Computed values

Within DFT (PBEsol), CsCl-type FeAl is found to have a cell length a of 2.845 angstrom. Measurements on it find a = 2.913 Å (body-centred cubic).

Nb3 S6 Ti1 [P6₃22] was studied in DFT (PBEsol), where its cell length a equals 5.714 angstrom and its lattice constant c equals 12.33 angstrom. As measured, Nb3 S6 Ti1 (P6322) has a = 5.743, c = 12.416 Å (single crystal, single-crystal X-ray diffraction).

Within DFT (PBEsol), Ba1 Mo1 O8 V2 [C2/m] is found to have a cell length a of 9.591 angstrom, a length of lattice vector b of 5.533 angstrom, a lattice constant c of 7.076 angstrom, a density of 4.096 g/cm³, a mean NN distance of 1.821 angstrom and a mean Ba–neighbor distance (6 nearest neighbors) of 2.810 angstrom.

Hg substituting for Ag (8-fold site) in Ag2ZnAlF7 [Imma] (1 in 8) was studied in DFT (r2SCAN), where its cell length a equals 7.257 angstrom, its length of lattice vector b equals 10.07 angstrom, its lattice constant c equals 7.681 angstrom, its mean distance between the dopant and its 8 nearest neighbours equals 2.685 angstrom and its change in cell volume per atom equals 1.190 %.

Li_Pb (site 2 of 3) in O5 Pb3 Ti1 [P2₁] (1 in 12) was studied in DFT (r2SCAN), where its cell length a equals 5.458 angstrom, its length of lattice vector b equals 10.45 angstrom, its lattice constant c equals 5.677 angstrom, its mean distance between the dopant and its 4 nearest neighbours equals 2.151 angstrom and its change in cell volume per atom equals -0.615 %.

Hf_Ta (site 3 of 3) in Al2 C4 Ta5 Zr1 [P-3m1] (1 in 20) was studied in DFT (r2SCAN), where its cell length a equals 3.135 angstrom, its lattice constant c equals 19.20 angstrom, its mean distance between the dopant and its 6 nearest neighbours equals 2.265 angstrom and its change in cell volume per atom equals 0.493 %.

B4 Y1 Zr1 [P6/mmm] was studied in DFT (r2SCAN), where its cell length a equals 3.219 angstrom and its lattice constant c equals 7.450 angstrom.

K_Sr (next to 4 Ag and 3 Ga) in Ag1 Ga1 Sr2 [Amm2] (1 in 12) was studied in DFT (r2SCAN), where its cell length a equals 4.714 angstrom, its length of lattice vector b equals 4.678 angstrom, its lattice constant c equals 11.54 angstrom, its mean distance between the dopant and its 7 nearest neighbours equals 3.519 angstrom and its change in cell volume per atom equals 0.951 %.

H4 I1 P1 [P4/nmm] was studied in r2SCAN+D3(BJ), where its cell length a equals 6.258 angstrom and its lattice constant c equals 4.625 angstrom. When it is measured, a = 6.34, c = 4.62 Å (tetragonal).

W substituting for Sc in ScHfSb [P4/nmm] (1 in 8) was studied in DFT (r2SCAN), where its cell length a equals 4.211 angstrom, its lattice constant c equals 7.680 angstrom, its mean distance between the dopant and its 5 nearest neighbours equals 2.913 angstrom and its change in cell volume per atom equals -0.614 %.

Within DFT (r2SCAN), Cr2 Ga1 Se8 V2 [Imm2] is found to have a cell length a of 7.309 angstrom, a length of lattice vector b of 7.368 angstrom and a lattice constant c of 10.36 angstrom.

Cl_O (site 3 of 3) in In1 Li1 Mg1 O3 [Imm2] (1 in 15) was studied in DFT (r2SCAN), where its cell length a equals 3.125 angstrom, its length of lattice vector b equals 4.409 angstrom, its lattice constant c equals 9.538 angstrom, its mean distance between the dopant and its 6 nearest neighbours equals 2.485 angstrom and its change in cell volume per atom equals 7.129 %.

Within DFT (r2SCAN), Ni_Mn in Mg3 Mn1 O4 [Cmmm] (1 in 8) is found to have a cell length a of 6.035 angstrom, a length of lattice vector b of 8.521 angstrom, a lattice constant c of 3.002 angstrom, a mean distance between the dopant and its 6 nearest neighbours of 2.124 angstrom and a change in cell volume per atom of -0.619 %.

Within DFT (r2SCAN), Au1 Hf4 Zn3 [Pmm2] is found to have a cell length a of 3.300 angstrom, a length of lattice vector b of 4.155 angstrom and a lattice constant c of 10.79 angstrom.

Within DFT (PBEsol), Al7 P1 Sb6 [I-4m2] is found to have a cell length a of 4.295 angstrom and a lattice constant c of 42.14 angstrom.

In1 Pd3 Sn2 [C2/m] was studied in DFT (r2SCAN), where its cell length a equals 7.080 angstrom, its length of lattice vector b equals 12.26 angstrom and its lattice constant c equals 5.572 angstrom.

Within DFT (r2SCAN), Ir2 La1 [Fd-3m] is found to have a cell length a of 7.702 angstrom, a density of 15.22 g/cm³, a mean NN distance of 2.880 angstrom and a mean Ir–neighbor distance (6 nearest neighbors) of 2.723 angstrom. When it is measured, a = 7.694 Å (single crystal, single-crystal X-ray diffraction).

Within DFT (PBEsol), Ca3 Pd2 Sn3 [C2/m] is found to have a cell length a of 16.38 angstrom, a length of lattice vector b of 4.617 angstrom, a lattice constant c of 5.233 angstrom, a density of 5.902 g/cm³, a mean NN distance of 2.839 angstrom and a β angle of the conventional unit cell of 101.5 °.

Within DFT (r2SCAN), C1 Mg2 Ni4 [I4₁/amd] is found to have a cell length a of 3.802 angstrom, a lattice constant c of 22.44 angstrom, a density of 6.050 g/cm³, a mean NN distance of 2.082 angstrom and a closest atom–atom distance of 1.875 angstrom.

Pd6AgZn2 [Fmmm] was studied in DFT (r2SCAN), where its cell length a equals 4.089 angstrom, its length of lattice vector b equals 10.66 angstrom, its lattice constant c equals 12.26 angstrom, its density equals 10.91 g/cm³, its mean NN distance equals 2.653 angstrom and its closest atom–atom distance equals 2.643 angstrom.

B_O in Bi1 La3 O1 [R-3m] (1 in 7) was studied in DFT (r2SCAN), where its cell length a equals 7.235 angstrom, its lattice constant c equals 8.831 angstrom, its mean distance between the dopant and its 6 nearest neighbours equals 2.608 angstrom and its change in cell volume per atom equals 2.309 %.

Within hybrid DFT (HSE06), Cd_Ca (6-fold site) in Ca3 O6 Te1 [P2₁/c] (1 in 12) is found to have a cell length a of 5.562 angstrom, a length of lattice vector b of 5.798 angstrom, a lattice constant c of 9.736 angstrom, a mean distance between the dopant and its 6 nearest neighbours of 2.302 angstrom and a change in cell volume per atom of -0.363 %.

Al_Mn in Cu1 Mn1 Se2 Tl1 [I-4m2] (1 in 5) was studied in DFT (r2SCAN) (remark: not the ground state), where its cell length a equals 4.041 angstrom, its lattice constant c equals 14.06 angstrom, its mean distance between the dopant and its 8 nearest neighbours equals 2.679 angstrom and its change in cell volume per atom equals -0.877 %.

C substituting for N (site 2 of 5) in Sc7InN8 [Pmmm] (1 in 16) was studied in DFT (r2SCAN), where its cell length a equals 3.205 angstrom, its length of lattice vector b equals 4.530 angstrom, its lattice constant c equals 12.81 angstrom, its mean distance between the dopant and its 6 nearest neighbours equals 2.287 angstrom and its change in cell volume per atom equals 0.776 %.